First-principles data

According to DFT-r2SCAN, La2Cu4GaAl (P-3m1) has a volume of 19.7 Å³ per atom. According to DFT-r2SCAN, Sr<sub>2</sub>PdAgP<sub>2</sub> (P-6m2, hexagonal) has a volume of 22.7 Å³ per atom. At the r2SCAN+rVV10 level, Rb3Li2PuBr9 (P-3m1) shows a volume of 32.0 Å³ per atom. At the r2SCAN+rVV10 level, La2YHfAs4 (P2/m) shows a volume of 25.1 Å³ per atom. According to DFT-r2SCAN, PrZn<sub>3</sub>As<sub>3</sub> (P6<sub>3</sub>/mmc, hexagonal) has a volume of 22.2 Å³ per atom. At the r2SCAN+rVV10 level, La<sub>3</sub>YTe<sub>6</sub> (Pnnm, orthorhombic) shows a volume of 33.6 Å³ per atom. At the DFT-r2SCAN level, FrAl(SO4)2 (P-3) shows a volume of 15.1 Å³ per atom. At the DFT-r2SCAN level, SrAgGa<sub>2</sub>Al (I-4m2, tetragonal) shows a volume of 21.1 Å³ per atom. At the DFT-r2SCAN level, CrRuIr6 (P4/mmm) shows a volume of 13.9 Å³ per atom. At the r2SCAN+rVV10 level, C11H12N2O2 (P21) shows a volume of 8.8 Å³ per atom. At the r2SCAN+U level, Mg<sub>2</sub>MnNb<sub>2</sub>O<sub>8</sub> (C2/c, monoclinic) shows a volume of 11.4 Å³ per atom. According to DFT-r2SCAN, Ni14AlP (P4/mmm) has a volume of 10.6 Å³ per atom. According to DFT-r2SCAN, SrCuAu4Zn2 (R-3m) has a volume of 19.2 Å³ per atom. According to r2SCAN+U+rVV10, NaCu2HgCl6 (C2/c) has a volume of 23.6 Å³ per atom. At the r2SCAN+U level, Sr<sub>2</sub>YAlCr<sub>2</sub>O<sub>7</sub> (Ima2, orthorhombic) shows a volume of 13.1 Å³ per atom. According to r2SCAN+U, TlInUCl<sub>6</sub> (P-31c, trigonal) has a volume of 35.4 Å³ per atom. According to DFT-r2SCAN, SrCu<sub>2</sub>SeS (Cmcm, orthorhombic) has a volume of 19.4 Å³ per atom. At the r2SCAN+U level, Ni3PtO6 (R3) shows a volume of 9.9 Å³ per atom. According to r2SCAN+rVV10, NaSr2BiS4 (Imma) has a volume of 25.1 Å³ per atom. According to r2SCAN+rVV10, HgH<sub>4</sub>TeO<sub>6</sub> (Pna2<sub>1</sub>, orthorhombic) has a volume of 10.6 Å³ per atom. At the DFT-r2SCAN level, Ag<sub>5</sub>Ga<sub>3</sub> (Immm, orthorhombic) shows a volume of 17.1 Å³ per atom. At the DFT-r2SCAN level, Fe<sub>2</sub>Pd<sub>8</sub>Au (C2/m, monoclinic) shows a volume of 14.8 Å³ per atom. At the DFT-r2SCAN level, Ca<sub>3</sub>(SeO<sub>4</sub>)(TeO<sub>3</sub>)<sub>2</sub> (P2<sub>1</sub>, monoclinic) shows a volume of 15.6 Å³ per atom. According to DFT-r2SCAN, La6Mg5Bi (Cmmm) has a volume of 31.7 Å³ per atom. According to r2SCAN+rVV10, Tl<sub>3</sub>In<sub>3</sub>SnI<sub>8</sub> (R-3m, rhombohedral) has a volume of 43.5 Å³ per atom. According to DFT-r2SCAN, SrCoSn2 (Cmcm) has a volume of 25.2 Å³ per atom. According to DFT-r2SCAN, PdPt4Cu (P4/mmm) has a volume of 14.6 Å³ per atom. According to r2SCAN+rVV10, K<sub>2</sub>BiGaI<sub>6</sub> (R3, rhombohedral) has a volume of 43.3 Å³ per atom. According to DFT-r2SCAN, CaPbCr<sub>2</sub>O<sub>8</sub> (P-3m1, trigonal) has a volume of 16.4 Å³ per atom. At the r2SCAN+rVV10 level, Ba2SeS (R3m) shows a volume of 34.2 Å³ per atom. According to DFT-r2SCAN, SiO<sub>2</sub> (silicon dioxide) (C2/c, monoclinic) has a volume of 17.9 Å³ per atom. Measurements on it find a volume of 17.22 Å³/atom (diffraction). According to DFT-r2SCAN, TlCu2TaS4 (Ama2) has a volume of 23.5 Å³ per atom. As measured, TlCu2TaS4 (Ama2) has a volume of 23.07 Å³/atom (diffraction).